TaW2Ti (Imm2), on the lattice of TaW2Mo by DFT (r2SCAN) -> average DOS within approximately ±0.2 eV of the Fermi level 0.859 states/eV per atom, ⟨v_F⟩ 4.387 10⁵ m/s
1T-hafnium disulfide (P-3m1), -4.5% uniaxial strain along [11-20], other dimensions held by BEEF-vdW -> strain-induced change in total energy 22.29 meV/atom, uniaxial stress (+ tensile, − compressive) -6.756 GPa
Nb3ZrN4 (I4/mmm) by r2SCAN+SOC -> volume 11 Å³ per atom
zinc-blende MgSe (F-43m) by DFT (r2SCAN) -> static ε_r 7
RhCsKRbH6 (P3m1) by PET-OMAD-S (machine-learned potential) -> C44 9.69 GPa, VRH Poisson's ratio 0.209, polycrystalline longitudinal sound velocity 2.809 km/s, shear sound speed (polycrystalline) 1.703 km/s, θ_D from the mean sound velocity 199.8 K
H4NI (P4/nmm) by DD-r2SCANH -> calculated electronic band gap 6.2 eV
Fe3MnCo4 (Im-3m) by hybrid DFT (HSE06) -> bulk modulus 159 GPa
KAgTe (P-6m2) by DFT (PBEsol) -> volume 32 Å³ per atom
Pt3Ru6NbTa2 (C2/m) by DFT (PBEsol) -> volume 15 Å³ per atom
EuAg3Ga (I4mm) by PET-OMat-S (machine-learned potential) (remark: doubtful: it relaxed to a cell whose proportions differ from the given one's by over 8%) -> bulk modulus 55 GPa
In3Al3Fe4Mn2 (I4/mmm) by LDA+SOC -> average DOS within approximately ±0.4 eV of the Fermi level 1.093 states/eV per atom, largest single-site spin moment (m_max) 2.586 μ_B, maximum absolute site-resolved orbital moment m_orb 0.086 μ_B
Cr5Te (Cmmm), at 8 GPa by optB88-vdW -> volume 13 Å³ per atom
SnCa3F2 (Cmcm) by DFT (PBEsol) -> calculated electronic band gap 1.0 eV
Al3Ga2InSb6 (P3m1), at 4 GPa by MACE-MPA-0 (machine-learned potential) -> softest optical mode frequency at q = 0 (negative if unstable) 25.51 cm⁻¹
Co5W (P-62m), on the lattice of CuCo5 by PET-OMat-S (machine-learned potential) (remark: without LO-TO splitting) -> highest phonon wavenumber at q = 0 (without LO–TO splitting) 295 cm⁻¹
L10 PtZn by MACE-MPA-0 (machine-learned potential) -> volume 15 Å³ per atom; vs experiment: volume 14.40 Å³/atom (diffraction)